Within PET-MAD-S 1.6 (machine-learned potential), AgPtCu2 [P2/c] is found to have a cell volume per atom of 14.1 Å^3/atom.

In2SnBr4 [C2/m] was studied in PET-OMat-S (machine-learned potential), where its cell volume per atom equals 40.1 Å^3/atom.

Within PBEsol+D3(BJ), CsSnSb [P63mc] is found to have a cell volume per atom of 38.0 Å^3/atom.

Within r2SCAN, B8P6SbAs [Amm2, #38] (-1.2% uniaxial strain along [001]) is found to have a cell volume per atom of 12.5 Å^3/atom.

Within PBEsol, ordered SrMg0.5Cd1.5 [Cm, #8] (remark: doubtful: two programs disagree under PBEsol) is found to have a cell volume per atom of 28.5 Å^3/atom.

intermetallic Ni2AuIn2 [P3m1, #156] was studied in LDA, where its cell volume per atom equals 16.0 Å^3/atom.

Within GFN1-xTB (tight binding), intermetallic AuCu7 [Fm-3m, #225] is found to have a cell volume per atom of 14.5 Å^3/atom.

Within r2SCAN+D3(BJ), C10H8BrNO2S [P-1, #2] is found to have a cell volume per atom of 11.6 Å^3/atom.

Ir7Al3 [C2/m] (-1% biaxial strain in the (010) plane) was studied in PBEsol, where its cell volume per atom equals 13.7 Å^3/atom.

intermetallic Y4Zn3Ga [R-3m, #166] (at 1 GPa) was studied in r2SCAN, where its cell volume per atom equals 22.3 Å^3/atom.

ordered In0.8Al0.2Sb [R-3m, #166] was studied in HSE06, where its cell volume per atom equals 27.0 Å^3/atom.

Within PBEsol, Sc4WMn5 [P4/mmm] (spins alternating (100) planes) is found to have a cell volume per atom of 15.0 Å^3/atom.

In2Al3N4Sb [Imm2, #44] was studied in optB88-vdW, where its cell volume per atom equals 15.8 Å^3/atom.

Within PBEsol, Cu3SbTe4 [C2/m] is found to have a cell volume per atom of 22.9 Å^3/atom.

intermetallic HfPd4Ga3 [R-3m, #166] was studied in r2SCAN, where its cell volume per atom equals 15.4 Å^3/atom.

In3N2As [I-4m2, #119] was studied in LDA, where its cell volume per atom equals 18.9 Å^3/atom.

Within r2SCAN, ScAuTe2 [R-3m] is found to have a cell volume per atom of 26.4 Å^3/atom.

Within PET-MAD-S 1.6 (machine-learned potential), intermetallic CuIn5 [P4/mmm, #123] (-1.5% biaxial strain in the (100) plane) is found to have a cell volume per atom of 22.7 Å^3/atom.

Sb4GaN4As [I-4m2, #119] was studied in SCAN, where its cell volume per atom equals 18.2 Å^3/atom.

Within r2SCAN, Ga5N2P2As [Imm2, #44] (+2% uniaxial strain along [010]) is found to have a cell volume per atom of 16.8 Å^3/atom.

Within MACE-MPA-0+D3(BJ) (machine-learned potential), lithium tantalum sulfide (LiTaS3) [Pnma, #62] is found to have a cell volume per atom of 18.0 Å^3/atom.

Within r2SCAN, Tl4C2SeS5 [C2] is found to have a cell volume per atom of 26.1 Å^3/atom.

PtPdNi2SiGe3 [Pm, #6] (-1.6% uniaxial strain along [001]) was studied in PBEsol, where its cell volume per atom equals 14.2 Å^3/atom.

cerium iridium cobalt silicide (CeIrCoSi2) [C2, #5] was studied in MACE-MPA-0 (machine-learned potential), where its cell volume per atom equals 16.2 Å^3/atom.

lead tin sulfide (PbSnS2) [Amm2, #38] (+2% biaxial strain in the (001) plane) was studied in rVV10, where its cell volume per atom equals 26.6 Å^3/atom.

Within HSE06+D3, ordered InSe1.25S0.75 [Cm, #8] (Cm order with 44% unlike pairs) is found to have a cell volume per atom of 25.1 Å^3/atom.

Within r2SCAN, Lu3PBi2 [P-3m1, #164] (-2.25% biaxial strain in the (0001) plane) is found to have a cell volume per atom of 25.9 Å^3/atom.

cesium gold arsenide (Cs2AuAs) [Cmcm, #63] was studied in SG4, where its cell volume per atom equals 35.2 Å^3/atom.

C4H5N3O5 [P-1, #2] was studied in rVV10, where its cell volume per atom equals 9.5 Å^3/atom. Experimentally, C4H5N3O5 (P-1) has a volume of 9.84 Å³/atom (170 K, diffraction).

Within HSE06, cesium rubidium mercury antimonide (Cs2Rb2HgSb2) [R-3m, #166] (-2% biaxial strain in the (0001) plane) is found to have a cell volume per atom of 51.9 Å^3/atom.

Li4SiGeS6 [Cm, #8] was studied in PBEsol, where its cell volume per atom equals 19.4 Å^3/atom.

ZnHgAs2P2 [C2, #5] (C2 order with 50% unlike pairs) was studied in PET-MAD-S 1.6 (machine-learned potential), where its cell volume per atom equals 22.2 Å^3/atom.